Calculated properties

## Cd2Hg2SeSTe2 in Pmm2, -1.5% biaxial strain in the (010) plane
PBE+D4 results
average volume per atom: 30.8 Å3/atom

## Nb5C2N3 in R-3m, -0.5% biaxial strain in the (10-10) plane
DFT-PBE results
average volume per atom: 11.0 Å3/atom

## PtCuNi in F-43m
EAM (force field) results
average volume per atom: 13.7 Å3/atom

## TiSi in Cmmm, +1% uniaxial strain along [100]
DFT (LDA) results
average volume per atom: 13.8 Å3/atom

## Ga4InN5 in Immm
DFT-PBEsol results
average volume per atom: 10.1 Å3/atom

## SrYIr4C4 in F222, at 2 GPa
DFT-PBEsol results
average volume per atom: 13.9 Å3/atom

## Ca2CoAs2O8 in C2/m
PBE+U results
average volume per atom: 14.6 Å3/atom

## KCoO2 in Cmme, +1% biaxial strain in the (110) plane
DFT-PBEsol results
average volume per atom: 14.1 Å3/atom
experiment: unstrained KCoO2 (P4/nmm): volume 14.36 Å³/atom (diffraction)

## SrPbTi2O6 in Fm-3m, -1.5% uniaxial strain along [111]
PET-OMAD-S (machine-learned potential) results
average volume per atom: 11.8 Å3/atom

## cubic PbZrO3
DFT-PBEsol results
average volume per atom: 14.2 Å3/atom
experiment: PbZrO3 (Pbam): volume 14.27 Å³/atom (100 K, diffraction)

## YNiPdAl3 in P63/mmc
DFT-PBEsol results
average volume per atom: 16.4 Å3/atom

## 1T-TiSe2, +0.5% biaxial strain in the (0001) plane
PBE+D3(BJ) results
average volume per atom: 20.6 Å3/atom
experiment: unstrained TiSe2 (P-3m1): volume 21.60 Å³/atom (diffraction)

## NiCuAl2 in P4mm
BLYP results
average volume per atom: 13.8 Å3/atom

## Ni2AuSb in Fm-3m
DFT-PBEsol results
average volume per atom: 14.5 Å3/atom

## ZnSe in P3m1
DFT-r2SCAN results
average volume per atom: 22.7 Å3/atom
experiment: ZnSe (F-43m): volume 22.76 Å³/atom (diffraction)

## GaAlP2 in Pmn21
MACE-MPA-0+D3(BJ) (machine-learned potential) results
average volume per atom: 20.2 Å3/atom

## Ti2SiGe in C2/m
optB88-vdW results
average volume per atom: 15.7 Å3/atom

## InGaAs2 in Pmm2
DFT (LDA) results
average volume per atom: 24.9 Å3/atom

## GdC2 in I4/mmm
MACE-MPA-0 (machine-learned potential) results
remark: not the ground state
average volume per atom: 14.6 Å3/atom

## Ga3NAs2 in I-4m2
CHGNet 0.3.0 (machine-learned potential) results
average volume per atom: 19.3 Å3/atom

## SrCaTi2O6 in P4/mmm, at 5 GPa
DFT-PBE results
average volume per atom: 11.6 Å3/atom

## Ti2AlS4 in Fd-3m, at 9 GPa
SevenNet-l3i5 (machine-learned potential) results
average volume per atom: 17.5 Å3/atom

## Rb3Cr2F9 in P63/mmc
PBE+U results
average volume per atom: 17.5 Å3/atom

## zinc-blende BeSe in F-43m
PET-MAD-S 1.6+D3(BJ) (machine-learned potential) results
average volume per atom: 16.9 Å3/atom

## Sn3STe2 in P-3m1, -2% uniaxial strain along [0001]
SevenNet-0 (machine-learned potential) results
average volume per atom: 29.9 Å3/atom

## beta-HgS in F-43m
DFT-r2SCAN results
average volume per atom: 26.2 Å3/atom
experiment: volume 25.05 Å³/atom (diffraction)

## Li2TaNbO6 in C2, +1.2% uniaxial strain along [010]
SevenNet-l3i5+D3(BJ) (machine-learned potential) results
average volume per atom: 12.0 Å3/atom

## BSb in P-6m2
rev-vdW-DF2 results
average volume per atom: 22.9 Å3/atom

## SrPbRhO4 in I4mm
MACE-MPA-0 (machine-learned potential) results
average volume per atom: 14.4 Å3/atom

## MnP-type NiSi in Pnma
DFT-PBEsol results
average volume per atom: 11.8 Å3/atom
experiment: volume 12.09 Å³/atom (diffraction)

## Ba2ZrTiO6 in P4mm
AM05 results
average volume per atom: 13.8 Å3/atom

## hcp Au
SevenNet-l3i5 (machine-learned potential) results
average volume per atom: 18.2 Å3/atom
experiment: volume 17.77 Å³/atom (diffraction)